crystal	symmetry	system	method	remark	result	experiment
silver copper sulfide (AgCuS)	Pnma, No. 62	(100) slab, thickness t = 4.0 Å	BLYP+D3	-	computed direct gap Eg,dir 0.193 eV	bulk AgCuS (room-temperature orthorhombic (beta), Cmc21): band gap 1.25 eV (powder, 300 K, diffuse reflectance)
BeSe3Te2Zn4	Imm2, No. 44	-	DFT-PBEsol	-	computed direct gap Eg,dir 1.203 eV	-
AsCaNNi(100) slab	P4/nmm, No. 129	thickness t = 3.7 Å	DFT-r2SCAN	doubtful: the gap is so narrow that the bands may be crossed or inverted	computed direct gap Eg,dir 0.282 eV	-
CsHO(100) slab	Pnma, No. 62	thickness t = 11.0 Å	DFT-HSE06	-	computed direct gap Eg,dir 3.935 eV	-
Br2Cl2Cs2Pb(100) slab	I4/mmm, No. 139	thickness t = 11.2 Å	DFT-r2SCAN	-	computed direct gap Eg,dir 3.527 eV	-
S5TeZn6(100) slab	C2, No. 5	thickness t = 17.4 Å	HISS	-	computed direct gap Eg,dir 3.301 eV	-
BCaN3Sr2	P4/mmm, No. 123	-	DFT-r2SCAN	-	computed direct gap Eg,dir 1.244 eV	-
hafnium titanium sulfide HfTiS4	P2_1, No. 4	(100) slab, thickness t = 11.6 Å	DFT-HSE06	-	computed direct gap Eg,dir 1.339 eV	-
Ge2Si5(001) slab	C2/m, No. 12	H-terminated 17.6 Å slab	HISS	-	computed direct gap Eg,dir 1.807 eV	-
rubidium lanthanum selenide RbLaSe2	R-3m, No. 166	-	HSEsol	-	computed direct gap Eg,dir 3.350 eV	-
InGaSSe	Pmn21	(100) surface, 7.7 Å film	SCAN	-	computed direct gap Eg,dir 1.458 eV	-
alpha-zirconium diiodide	P2_1/m, No. 11	free-standing 2D crystal, 4-layer	HSE12	-	computed direct gap Eg,dir 0.947 eV	bulk ZrI2 (α (β-MoTe2 type), P21/m): band gap 0.1 eV (approximate, electrical)
Cd3Hg2SeTe4(100) slab	Imm2, No. 44	thickness t = 9.1 Å	vdW-DF3-opt2	-	computed direct gap Eg,dir 0.838 eV	-
Cd5S3Se2	Immm, No. 71	-	SCAN+rVV10	doubtful: the gap is so narrow that the bands may be crossed or inverted	computed direct gap Eg,dir 0.361 eV	-
BaZnSn intermetallic	P6_3/mmc, No. 194	(11-20) slab, thickness t = 4.6 Å	DFT-PBEsol	-	computed direct gap Eg,dir 0.458 eV	-
SeSnTe(010) slab	Pnma, No. 62	thickness t = 6.0 Å	DFT-HSE06	-	computed direct gap Eg,dir 1.331 eV	-
AlP3Si(100) slab	Pnma, No. 62	thickness t = 11.7 Å	SCAN	doubtful: the cells may differ in a second way, such as a distortion that only some of them made, so their differences needn't come from the stated change	computed direct gap Eg,dir 0.681 eV	-
CaMgF4	C2/c	(110) surface, 9.6 Å film	DFT-PBEsol	-	computed direct gap Eg,dir 6.226 eV	-
Ag2AsS4Tl(100) slab	I222, No. 23	thickness t = 10.0 Å	HISS	doubtful: the cells may differ in a second way, such as a distortion that only some of them made, so their differences needn't come from the stated change	computed direct gap Eg,dir 2.626 eV	-
barium magnesium fluoride Ba2MgF6	P-3m1, No. 164	(10-10) slab, thickness t = 9.9 Å	HSE12+SOC	-	computed direct gap Eg,dir 7.312 eV	-
YTaO4	Pmn21	(100) surface, 8.9 Å film	DFT-HSE06	-	computed direct gap Eg,dir 4.648 eV	bulk YTaO4 (C2/c): band gap 5.0 eV (transmittance)
cadmium mercury sulfide CdHgS2	P-4m2, No. 115	(100) slab, thickness t = 14.5 Å	DFT-PBEsol	-	computed direct gap Eg,dir 0.748 eV	-
yttrium tin telluride Y2SnTe4	C2/m, No. 12	-	HSE12s+SOC	-	computed direct gap Eg,dir 1.347 eV	-
RbKZn2P2	P-3m1	-	HSE12	-	computed direct gap Eg,dir 1.783 eV; mh* (harmonic average over directions) 0.242 m₀	-